Formula  Symmetry  System  Functional  Remark  Result  experimental value
ScAgSe2  P-3m1  -  WC  -  theoretical direct band gap 1.184 eV  -
GeS2  P2_1/c  -  HSE06+D3  -  theoretical direct band gap 3.908 eV  -
Ge3Si3N8  C2  -  evGW@r²SCAN  -  theoretical direct band gap 5.575 eV  -
MgSnN2  R-3m  -  DFT-PBEsol  -  theoretical direct band gap 2.099 eV  MgSnN2 (alloy, Fm-3m): band gap 2.3 eV
Na3AuTe2  I4132  +1.2% uniaxial strain along [111]  DFT-HSE06  -  theoretical direct band gap 2.950 eV; strain energy 0.298 meV/atom; axial stress under uniaxial loading (tensile positive) 0.299 GPa  -
NaSrRhF6  P312  +2.4% equibiaxial strain in (0001), other strain components zero  DD-RSH-CAM  -  theoretical direct band gap 9.426 eV  -
SbS2  C2/m  -  HSE06+D3  -  theoretical direct band gap 2.243 eV  -
NaAlSiSe4  I-4  -  DSH  -  theoretical direct band gap 4.740 eV  -
famatinite-type In3GaAs4  I-42m  -  mBJ  -  theoretical direct band gap 0.718 eV  In3GaAs4 (alloy, F-43m): band gap 0.57 eV (13 K, photoluminescence)
Ag2HfSSe2  C2/m  -  WC  -  theoretical direct band gap 0.594 eV  -
CsSn2Br5  I4/mcm  +3% uniaxial strain along [110]  DFT-HSE06  -  theoretical direct band gap 3.333 eV  unstrained CsSn2Br5 (I4/mcm): optical gap 3.3 eV (powder, diffuse reflectance)
VCoNiSi3  R3m  under uniaxial strain of +2.25% in the [1-100] direction  DFT-r2SCAN  doubtful: the gap is so narrow that the bands may be crossed or inverted  theoretical direct band gap 0.927 eV  -
GaCl2  Cm  -  DSH  -  theoretical direct band gap 5.800 eV  -
Tl2ZnF4  I4/mmm  +2% equibiaxial strain in (001), other strain components zero  HSEsol  -  theoretical direct band gap 4.949 eV; median optical transition energy E_med 8.786 eV  -
hcp Ar  P63/mmc  at 2 GPa  HSE06+D3  -  theoretical direct band gap 10.60 eV; directionally averaged hole effective mass (harmonic mean) 2.145 m_0  Ar (fcc, Fm-3m) at ambient pressure: band gap 14.2 eV
InGa5AsSb5  P3m1  -  OFR2  -  theoretical direct band gap 0.160 eV  -
C2H6Mg  P21/c  -  HSE06+D3(BJ)  -  theoretical direct band gap 4.896 eV  -
CdMg3S4  I-42m  -  r²SCANh  -  theoretical direct band gap 3.918 eV  -
Zn3STe2  P3m1  under uniaxial strain of +0.5% in the [1-100] direction  HSEsol  -  theoretical direct band gap 1.081 eV  -
C4H5N3O2  P1  uniaxial [010] strain of +2%, laterally clamped  DD-r²SCANH  -  theoretical direct band gap 5.126 eV  -
Ga7AlTe3Se5  P3m1  -  MN15  -  theoretical direct band gap 2.616 eV  -
Y2SeO5  Aem2  -  r²SCANh  -  theoretical direct band gap 4.383 eV  -
BaPtS3  P63/mmc  -  evGW0@r²SCAN  -  theoretical direct band gap 2.098 eV  -
BaSrLaBiO6  Cm  at the lattice parameters of BaSrLaTaO6  DFT-HSE06  -  theoretical direct band gap 4.167 eV; median optical transition energy E_med 9.925 eV  -
SbH4Br  P4/nmm  -  DD-RSH-CAM  -  theoretical direct band gap 5.351 eV  -
CuAlS2  P4_2/m  -  PBE0-1/3  -  theoretical direct band gap 5.752 eV  CuAlS2 (chalcopyrite, I-42d): band gap 3.5 eV (298 K)
C17H15NO4  P1  at 6 GPa  HSE06+D3  -  theoretical direct band gap 3.170 eV  -
RbCuWO4  I-4  -1.5% biaxial strain parallel to (001)  DFT (LDA)  -  theoretical direct band gap 2.255 eV  -
KAg2PCl6  R3  +3% biaxial strain parallel to (0001)  r²SCAN50  -  theoretical direct band gap 6.839 eV  -
C12H14Cl2N2O8  P-1  at 1.5 GPa  GW (G₀W₀@r²SCAN)  -  theoretical direct band gap 6.163 eV  -
C4H4Cl2  P-1  at 3 GPa  HSE06+D3  -  theoretical direct band gap 3.281 eV  -
AuAsSe4  C2/c  -  MS2  -  theoretical direct band gap 1.020 eV  -